First-principles data

Crystal	Space group	Method	Mean atomic volume [A^3/atom]	lab value
Nb7B2	P4/m	r²SCAN	15.2	-
InHf3N5	Cmcm	r²SCAN	12.1	-
MnFe2In3O9	Cmcm	r2SCAN+U	11.8	-
Y2TaS5	P-1	r2SCAN+rVV10	21.7	-
TiTaF7	Cm	r2SCAN+U+rVV10	14.0	-
MnCuSn	F-43m	r²SCAN	18.2	-
SiO2	Cmc21	r2SCAN+rVV10	16.0	SiO2 (P3221): volume 12.58 Å³/atom (298 K, diffraction)
AlSn2Bi	R-3m	r2SCAN+rVV10	27.0	-